Formula  Symmetry  Case  measured  Functional  Remark  Result
marcasite FeTe2 (010) surface  #58  15.6 Å thick  -  DFT (PBE)  doubtful  mean distance to the nearest neighbour 2.519 Å; distance between the film's outermost nuclei 14.46 Å; shortest distance between two atoms 2.427 Å
Li3AlGa2S3Se3  #8  -  -  MACE-MPA-0 (machine-learned potential)  -  volume 18 Å³ per atom
TiNbO4  #14  -  -  MACE-MPA-0 (machine-learned potential)  -  volume 12 Å³ per atom
ScGaAlN3  #156  -  -  B3LYP  -  computed widest gap near the Fermi level 4.234 eV; computed gap between filled and empty levels 4.234 eV
MnFeS2O8  #12  -  -  PBE+U  -  largest spin moment on one atom 4.571 μB
ZrSnS4  #10  two-dimensional (2D) nanosheet, 2 layers thick  -  PBE+D3(BJ)  -  electron affinity 6.3 eV
BiCl3  Pm-3m  -  BiCl3 (Pna21): volume = 27.58 Å³/atom (diffraction)  PET-MAD-S 1.6 (machine-learned potential)  -  volume 39 Å³ per atom
monoclinic CoGe  -  -  a = 11.65, b = 3.807, c = 4.945 Å (on the paper's own axes), density = 8.24 g/cm³ (Ni3Sn4 type, pycnometric)  DFT (PBEsol)  -  lattice constant a 11.53 Å; lattice constant b 3.711 Å; lattice constant c 4.864 Å; density 8.515 g/cm³; mean distance to the nearest neighbour 2.365 Å; β of the conventional cell 99.62 °
ordered Mg0.2Cd0.2Zn0.6S (11-20) surface  #160  3.8 Å thick  -  DFT-LDA  -  mean distance to the nearest neighbour 2.250 Å; distance between the film's outermost nuclei 2.669 Å; shortest distance between two atoms 2.202 Å
B2 CoFe  -  -  -  DFT (PBEsol)  -  energy of formation 0.0 eV per atom
Ga6BiPO14  R3m  -  -  DFT (PBE)  -  energy of formation -1.6 eV per atom
Ag2GeS3  Cmc21  -  optical gap = 2.04 eV (extrapolated as for an indirect gap, at an unstated temperature, by diffuse reflectance, on a polycrystalline sample)  r2SCAN meta-GGA  -  computed band gap 0.9 eV
tetragonal BiOBr  -  neutral Br vacancy, 24-atom simulation cell  -  rVV10  -  mean outward shift of the defect site's first shell of neighbours -0.009 Å; largest shift of a host atom 0.051 Å
phenacite-type Ge3N4  -  neutral N vacancy (site 2 of 2), 28-atom host supercell, Ge-rich regime  -  DFT-LDA  -  defect formation energy 2.7 eV
Y3InO6  #7  -  -  r2SCAN+D3(BJ)  -  mean electron mass 0.46 electron masses
MgCd4ZnSe3S3  Pm  -  -  MACE-MPA-0 (machine-learned potential)  -  volume 27 Å³ per atom
ordered K0.5Na0.5MnFeAs2  #35  -  -  DFT-LDA  -  density of states within about 0.4 eV of the Fermi level 0.746 states/eV per atom; spin polarisation near the Fermi level -35.68 %; largest spin moment on one atom 1.489 μB
TaW (010) surface  #65  6.9 Å thick  -  DFT (PBE)  -  surface energy 2.8 J/m²
PtPd3Si2Ge2  #36  -  -  DFT (PBEsol)  -  energy of formation -0.6 eV per atom
TeSe5  #1  -  -  PBE+D3(BJ)  -  lattice constant a 5.285 Å; lattice constant b 8.199 Å; lattice constant c 8.199 Å
Li2ScBiS4  C2/m  (010) surface, 9.5 Å film  -  DFT (PBE)  -  surface energy 0.6 J/m²
hexagonal FeGe (10-10) surface  -  11.3 Å thick  -  DFT (PBEsol)  -  density of states within about 0.2 eV of the Fermi level 0.896 states/eV per atom; spin polarisation near the Fermi level -31.18 %; largest spin moment on one atom 1.676 μB
ordered HgS0.5Se0.5  #156  -  -  PBEsol+D3  -  bulk modulus 61 GPa
ZrS2  #164  two-dimensional (2D) nanosheet, 3 layers thick  ZrS2 (P-3m1): ionisation energy = 6.9 eV (single crystal, (001) face, photoemission threshold)  DFT-LDA  -  ionization potential 6.4 eV
AgCl  #166  substitutional S on the Cl site, doped with 25% sulfur and biaxially strained by -3% in the (111) plane  -  DFT (PBE)  -  lattice constant a 3.845 Å; lattice constant c 9.690 Å; mean distance from the doped site to its 6 nearest neighbours 2.745 Å; change in volume per atom -4.488 %
Ti2ReB2  #127  substitutional W on the Re site, substituted fraction x = 1/6  -  r2SCAN+rVV10  -  density of states within about 0.4 eV of the Fermi level 0.287 states/eV per atom
α-TiCl3  #148  -  a = 6.12, c = 17.5 Å (α, BiI3 type)  r2SCAN+D3(BJ)  -  lattice constant a 5.968 Å; lattice constant c 17.45 Å
Cu4ZrPd3  #229  -  -  EAM (force field)  doubtful: the cell and its end members may not have kept one structure  energy of mixing from CuZr and CuPd in the Pm-3m structure -93.28 meV/atom
Sb4SeTe5  P1  neutral Sb-on-Te antisite (site 1 of 5), 30-atom cell, from the pure elements  -  PET-OMAD-S+D3(BJ) (machine-learned potential)  -  defect formation energy 0.3 eV
Ti2CoNiSi2 (100) surface  #31  7.3 Å thick  -  MACE-MPA-0 (machine-learned potential)  -  surface energy 2.5 J/m²
WS2  #194  two-dimensional (2D) nanosheet, 3 layers thick  -  PET-OMat-S+D3(BJ) (machine-learned potential)  -  cleavage energy 0.6 J/m²
Zr2Al  #140  -0.8% biaxial strain in the (001) plane  -  DFT (PBEsol)  -  density of states within about 0.4 eV of the Fermi level 1.075 states/eV per atom